First-principles data

With DFT (PBEsol), we obtain for a neutral missing Te atom (v_Te) (site 3 of 4) in BiSbSeTe₂ [P1] (30-atom cell, from the pure elements) a formation enthalpy of 1.36 eV. With DFT (PBE), we obtain for the (100) surface of Li3AgCl3Br [I4mm] (5.2 Å film) an avg. NN distance rNN of 2.434 Å, a distance between the top and bottom atomic planes of the slab of 3.051 Å and a shortest nearest-neighbor distance of 2.344 Å. With PBE+D3, we obtain for Bi substituting for Mg in akimotoite (MgSiO3) [R-3] (1 in 8) (remark: doubtful: it includes the strain energy of another functional's geometry) a substitution energy of 8.83 eV. With DFT-LDA, we obtain for wurtzite cadmium selenide(11-20) (8.6 Å film) an ionisation energy of 6.01 eV. When CdSe (P63mc) is measured, the ionisation energy is 6.62 eV (photoemission). With DFT (PBEsol), we obtain for Al₂AsBi(11-20) [R3m] (4.2 Å film) an ionisation energy of 5.13 eV. Calculations on Mn on the Zn site (Mn_Zn) (site 2 of 3) in ordered Mg₀.₅Zn₀.₅O [Cm] (1 in 6) with DFT (PBEsol) yield a substitution energy of 0.57 eV. With HSEsol, we obtain for the (110) surface of HgTe [F-43m] (6.9 Å film) an EA of 3.97 eV. In the lab, HgTe (F-43m) shows an electron affinity of 5.5 eV. With DFT (PBEsol), we obtain for a two-dimensional structure of ordered In₀.₅Ga₀.₅Te (remark: doubtful) an EA of 3.91 eV. Calculations on Ga on the Si site (Ga_Si) (site 1 of 2) in α-silicon nitride [P31c] (1 in 12) with DFT (PBEsol) yield an a-axis lattice constant of 7.848 Å, a unit-cell parameter c of 5.654 Å, a ⟨dNN⟩ (dopant site, 4-fold coordination) of 1.878 Å and a relative change in volume per atom of 2.107 %. Calculations on W₂Mo₅ [R-3m] with PET-MAD-S 1.6 (machine-learned potential) (remark: without LO-TO splitting) yield an ω_max(Γ) of 202 cm-1. With r²SCAN+rVV10, we obtain for a neutral S-on-Ga antisite defect (S_Ga) in beta-gallium(II) sulfide [P6₃/mmc] (32-atom cell) a net magnetic moment of the simulation cell (spin only) of 1 μB and a largest local magnetic moment (spin contribution) of 0.333 μB. Calculations on NiAgIn₃(11-20) [P3m1] (4.6 Å film) with DFT-LDA yield a calculated E_gap of 0.00 eV. Calculations on chromium disulfide [I-42d] with DFT-LDA yield a DOS near EF (about ±0.2 eV) of 0.711 states/eV per atom, a spin polarization ratio near the Fermi energy of 11.21 % and a largest local magnetic moment (spin contribution) of 1.610 μB. With PET-OMAD-S (machine-learned potential), we obtain for ordered Cs₀.₇₅K₀.₂₅Cl₀.₅I₀.₅ [I4/mmm] a modulus of rigidity (Hill average) of 5.67 GPa, a Young's modulus (Voigt–Reuss–Hill average) of 14.87 GPa, a maximum zone-centre phonon frequency ω_max of the modelled cell of 140.4 cm-1, a νH of 0.312, a polycrystalline longitudinal elastic wave velocity vl of 2.481 km s⁻¹ and a vt (polycrystal) of 1.296 km s⁻¹. With DFT (PBEsol), we obtain for P on the Ge site (P_Ge) (site 1 of 5) in ordered Sn₀.₅Ge₀.₅ [Cm] (1 in 15) a substitution energy of 0.49 eV. Calculations on the (100) surface of Ni2GeSi [P21] (9.1 Å film) with DFT-LDA yield a DOS near EF (about ±0.2 eV) of 0.359 states/eV per atom. Calculations on a neutral missing As atom (v_As) in ordered Ga₀.₅Al₀.₅P₀.₇₅As₀.₂₅ [Amm2] (32-atom cell, from the pure elements) with DFT-LDA (remark: doubtful: it includes the strain energy of another functional's geometry) yield a formation enthalpy of 3.63 eV. Calculations on the (100) surface of orthorhombic PtSi [Pnma] (8.4 Å film) with optB88-vdW (remark: doubtful: it includes the strain energy of another functional's geometry) yield a surface energy γ of 1.60 J m⁻². Calculations on Cl on the N site (Cl_N) in Nb₂CN [Imm2] (1 in 8) with r2SCAN meta-GGA yield a DOS near EF (about ±0.4 eV) of 0.425 states/eV per atom. With PBE0@PBE, we obtain for zinc aluminate spinel [Fd-3m] a calculated width of the largest electronic gap close to EF of 6.706 eV and a calculated electronic gap between occupied and empty levels of 6.706 eV. With DFT (PBE), we obtain for α-quartz silica an average volume per atom of 13.4 Å³/atom. As measured, it has a volume of 12.56 Å³/atom (298 K, diffraction). Calculations on C on the N site (C_N) (site 3 of 8) in GeSi₂N₄ [Pm] (1 in 16) with HSE06@PBE yield a calculated width of the largest electronic gap close to EF of 2.933 eV, a calculated electronic gap between occupied and empty levels of 2.064 eV, a net magnetic moment of the simulation cell (spin only) of 1 μB and a largest local magnetic moment (spin contribution) of 0.236 μB. With r²SCAN+D3(BJ)-ATM, we obtain for LuAu3Al7 [R-3c] a DOS near EF (about ±0.4 eV) of 0.175 states/eV per atom. With DFT-LDA, we obtain for AgAlSeS [I212121] an excess enthalpy over a mechanical mixture of I-42d AgAlSe₂ and I-42d AgAlS₂ of 5.157 meV per atom. Calculations on a two-dimensional structure of 2H-niobium disulfide [P6₃/mmc] (2 layers) with PBE+D3(BJ) yield a DOS near EF (about ±0.2 eV) of 0.851 states/eV per atom. With r2SCAN meta-GGA, we obtain for Ti2NbAl9 [C2/m] an a-axis lattice constant of 13.79 Å, a cell parameter along the b axis of 5.407 Å and a unit-cell parameter c of 5.069 Å. Calculations on ordered Rb₀.₅K₀.₅AlF₄ [Cmmm] with DFT (PBEsol) (remark: doubtful: the cell and its end members may not have kept one structure) yield an excess enthalpy over a mechanical mixture of P4/mbm KAlF₄ and P4/mbm RbAlF₄ of 1.250 meV per atom. Calculations on the (0001) surface of ScInO3 [R-3] (9.6 Å film) with DFT-LDA (remark: doubtful: it includes the strain energy of another functional's geometry) yield a surface energy γ of 1.35 J m⁻². Calculations on NiAs-type vanadium phosphide(10-10) (10.7 Å film) with rVV10 yield a DOS near EF (about ±0.2 eV) of 0.898 states/eV per atom. Calculations on ordered KI₀.₂₅Br₀.₅Cl₀.₂₅ [I4/mmm] with PET-OMat-S (machine-learned potential) yield a modulus of rigidity (Hill average) of 6.62 GPa, a Young's modulus (Voigt–Reuss–Hill average) of 17.32 GPa, a maximum zone-centre phonon frequency ω_max of the modelled cell of 123.7 cm-1, a νH of 0.308, a polycrystalline longitudinal elastic wave velocity vl of 2.863 km s⁻¹ and a vt (polycrystal) of 1.509 km s⁻¹. Calculations on the (11-20) surface of wurtzite GaP [P63mc] (7.7 Å film) with DFT-LDA yield a calculated Eg (direct) of 1.887 eV. Experimentally, GaP (wurtzite, P63mc) has a band gap of 2.13 eV (nanostructure, 4 K). Calculations on a neutral missing Zn atom (v_Zn) in zinc metasilicate [C2/m] (30-atom cell, from the pure elements) with DFT (PBEsol) (remark: doubtful: it includes the strain energy of another functional's geometry) yield a formation enthalpy of 4.99 eV.